Simulation summary

Sc<sub>4</sub>Pd<sub>3</sub>In (Im-3m, no. 229), (110) face by r²SCAN => surface formation energy 1.13 J/m^2
Dy4Se3 (R-3m), (01-18) surface by RPBE => adsorption energy of atomic hydrogen at the GGA-RPBE level -0.70 eV
Ga<sub>2</sub>GeS (I-42d, no. 122) by r2SCAN+rVV10 => net magnetization 0.00 μ_B/atom
10H-silicon carbide (P3m1, no. 156) by HSE06 => calculated minimum direct band gap 4.12 eV, theoretical density 3.24 g cm⁻³, E<sub>compound</sub> − E<sub>competing</sub> phases -276 meV per atom [experiment: SiC (alpha, P63mc): density = 3.15 g/cm³ (single crystal, whisker, from specific gravity); SiC (cubic, F-43m): smallest direct gap = 6.0 eV (300 K)]
LaNi4Al (Cmmm) by r²SCAN => average vacancy-set energy 1.42 eV
cadmium gallate spinel by r²SCAN => theoretical density 6.57 g cm⁻³, E<sub>compound</sub> − E<sub>competing</sub> phases -12 meV per atom, atomization energy per atom 4.45 eV atom⁻¹ [experiment: density = 6.62 g/cm³ (spinel, X-ray density)]
Pb3O4 (P42/mbc) by HSE06 => calculated energy gap 2.10 eV [experiment: band gap = 2.25 eV (red lead)]
Cr<sub>12</sub>Rh<sub>17</sub> (I-43m, no. 217) by r²SCAN => bulk elastic modulus 192 GPa
Pt<sub>7</sub>Au (Fm-3m, no. 225), Cl<sub>i</sub> center by r²SCAN => binding energy (BE) of one additional Cl atom -4.56 eV, relaxation volume Ω<sub>rel</sub> of an interstitial chlorine atom 26.1 Å^3, change in total cell magnetisation on addition of one chlorine atom 0.00 μB
Cu3VTe2Se2 (Cmm2), (110) surface by RPBE (remark: relaxed again to a volume 12% larger than its try's) => adsorption energy of atomic carbon at the GGA-RPBE level 4.11 eV
Cd<sub>2</sub>ZnSe<sub>3</sub> (Imm2, no. 44) by HSE06 => net magnetization 0.00 μ_B/atom
hafnium germanate (HfGeO<sub>4</sub>) (I4<sub>1</sub>/a, no. 88), Fe<sub>Ge</sub> center by the study of a defect (r2SCAN, against HSE06's band edges) => E<sub>form</sub> (mid-gap Fermi level, growth conditions favoring the defect) 0.08 eV
TiV<sub>3</sub>O<sub>6</sub> (R3, no. 146) by r²SCAN => calculated minimum direct band gap 0.32 eV
ordered BeSiAs<sub>0.5</sub>P<sub>1.5</sub> (C2, no. 5) by DD-r2SCANH with spin-orbit coupling => smallest vertical gap relative to the band gap E<sub>g</sub>, both from DD-r2SCANH 0.12 eV
ScZnGa2 (P4/mmm) by LDA => net magnetization 0.00 μ_B/atom
GaAl<sub>2</sub>P<sub>3</sub> (Cc, no. 9) by r²SCAN => theoretical density 2.93 g cm⁻³, E<sub>compound</sub> − E<sub>competing</sub> phases 3 meV per atom, atomization energy per atom 4.03 eV atom⁻¹
SbO(PO<sub>4</sub>) (C2/c, no. 15) by PBEsol => net magnetization 0.00 μ_B/atom
CaSbF<sub>5</sub> (Cc, no. 9) by r²SCAN => net magnetization 0.00 μ_B/atom
L12 Pt<sub>3</sub>Zn (Pm-3m, no. 221), neutral V<sub>Zn</sub> center by r²SCAN => change in net magnetic moment per vacancy 0.00 μB
ordered BeTe<sub>0.75</sub>Se<sub>0.25</sub> (I-42m, no. 121) by r2SCAN+rVV10 => theoretical density 4.92 g cm⁻³, E<sub>compound</sub> − E<sub>competing</sub> phases 22 meV per atom, atomization energy per atom 3.78 eV atom⁻¹
Mg2Si (Fm-3m), interstitial H by the study of a defect (r2SCAN, against HSE06's band edges) => E<sub>form</sub> (mid-gap Fermi level, growth conditions favoring the defect) 1.43 eV
CsCd(NO<sub>3</sub>)Br<sub>2</sub> (P6<sub>3</sub>/mmc, no. 194) by HSE06 => calculated minimum direct band gap 4.86 eV
ScHfAlSi<sub>2</sub> (Imm2, no. 44) by r²SCAN => modulus of rigidity 91 GPa, Young's modulus of elasticity 220 GPa
ZnHfN2 (P3m1), neutral Zn vacancy by r²SCAN => change in net magnetic moment per vacancy 0.00 μB
ScTi<sub>2</sub>N<sub>2</sub> (R-3m, no. 166), (01-18) face by r²SCAN => surface formation energy 1.91 J/m^2
nitratine (sodium nitrate) by r²SCAN => formation energy per atom -1.00 eV atom⁻¹ [experiment: formation enthalpy = -466.68 kJ/mol (298 K)]
BaPd<sub>3</sub>Zn<sub>2</sub> (P6/mmm, no. 191) by r²SCAN => theoretical density 8.58 g cm⁻³, E<sub>compound</sub> − E<sub>competing</sub> phases -57 meV per atom, atomization energy per atom 3.54 eV atom⁻¹, Fermi-level density of states 0.28 per eV per atom
Pb2ScSbO6 (Imm2) by HSE06 => formation energy per atom -1.87 eV atom⁻¹
Cu<sub>2</sub>MgSiSe<sub>3</sub>S (Cm, no. 8) by HSE06 with spin-orbit coupling where it matters, at 300 K => density of states effective mass of holes calculated with the HSE06 hybrid functional 0.89 m_0
PbFe<sub>3</sub>(PO<sub>4</sub>)(SO<sub>4</sub>)(OH)<sub>6</sub> (R3m, no. 160) by r2SCAN+U => highest magnetic moment on any atom 4.01 μB, saturation magnetization 0.00 T, energy by which FM order is favored over the best competing order -67 meV per magnetic atom
CuNbO<sub>3</sub> (R3c, no. 161) by r2SCAN+U => atomic volume 11.2 Å3/atom [experiment: CuNbO3 (C2/m): volume = 13.54 Å³/atom (diffraction)]
SiC<sub>6</sub>As<sub>2</sub>H<sub>18</sub>Cl<sub>4</sub> (P2<sub>1</sub>/c, no. 14) by r2SCAN+rVV10 => formation energy per atom -0.37 eV atom⁻¹